AgBaSi$_{2}$P$_{3}$ [P2$_{1}$/m], fixed BaCuSi$_{2}$P$_{3}$ cell / PBEsol (remark: doubtful) / mean electronic dielectric constant ε$_{∞}$ 11.76 / static refractive index n(0) averaged over directions 3.430
w-aluminum nitride, +1% axial strain along [0001] at fixed cross-section / MEAM (force field) (remark: without LO-TO splitting) / top zone-centre optical mode 789 cm-1; vs expt.: AlN (F-43m): highest zone-centre phonon = 646 cm⁻¹ (film, infrared spectroscopic ellipsometry)
IrMoVTa [F$\bar{4}$3m] / vdW-DF2 / V/N 16 Å^3/atom
Mo$_{3}$ZrCN$_{3}$ [P3m1] / PBEsol / V/N 10 Å^3/atom
AlCdPSe [R3m] / PET-MAD-S 1.6 (machine-learned potential) / G$_{Hill}$ 29.52 GPa / VRH-averaged elastic modulus E 76.92 GPa / elastic stiffness c11 106.8 GPa / elastic stiffness c12 41.22 GPa / elastic stiffness c13 39.88 GPa / elastic stiffness c33 131.7 GPa
LiNaH$_{4}$O$_{2}$BrI [Pm], pressurized to 4 GPa / r2SCAN / lowest Γ-point phonon frequency excluding acoustic modes (imaginary reported as negative) 74.53 cm-1 / mean electronic dielectric constant ε$_{∞}$ 2.974 / static refractive index n(0) averaged over directions 1.724
Mo$_{2}$WNb$_{2}$ [I4/mmm] / PBEsol / V/N 16 Å^3/atom
In$_{6}$Cd$_{4}$O$_{12}$Te [I$\bar{4}$3m] / SevenNet-0 (machine-learned potential) / VRH Poisson's ratio 0.400 / polycrystalline longitudinal elastic wave velocity v$_{l}$ 4.226 km/s / S-wave velocity of the polycrystalline material 1.728 km/s / Debye temperature from elastic constants 211.3 K
ordered Cd$_{0.75}$Zn$_{0.25}$Se$_{0.625}$Te$_{0.375}$ [P3m1] / PBEsol / lowest Γ-point phonon frequency excluding acoustic modes (imaginary reported as negative) 15.93 cm-1
3R-cuprous ferrite / PET-OMat-S (machine-learned potential) / lowest Γ-point phonon frequency excluding acoustic modes (imaginary reported as negative) 119.6 cm-1
Zn4As2IBr [I-4] / PBEsol / lowest Γ-point phonon frequency excluding acoustic modes (imaginary reported as negative) 38.15 cm-1
GaAl3P3N [Pmm2] / PBEsol / m$_{e}$* 0.19 m₀
BiMg$_{2}$Sr$_{4}$AsSb$_{2}$ [Pm], fixed Ba$_{4}$Mg$_{2}$BiAsSb$_{2}$ cell / PBEsol / lowest Γ-point phonon frequency excluding acoustic modes (imaginary reported as negative) 39.80 cm-1
ordered Hg$_{0.25}$Zn$_{0.75}$Se [P$\bar{4}$3m] / PET-OMat-S (machine-learned potential) / E$_{f}$ -0.6 eV per atom
LaYO4 [P1], +3% biaxial strain in the (010) plane / r2SCAN / strain energy E$_{s}$ 14.10 meV atom⁻¹ / average in-plane stress (tensile positive) 5.072 GPa
Zn$_{3}$Mg$_{3}$S$_{2}$Te$_{4}$ [P1] / PBEsol / V/N 27 Å^3/atom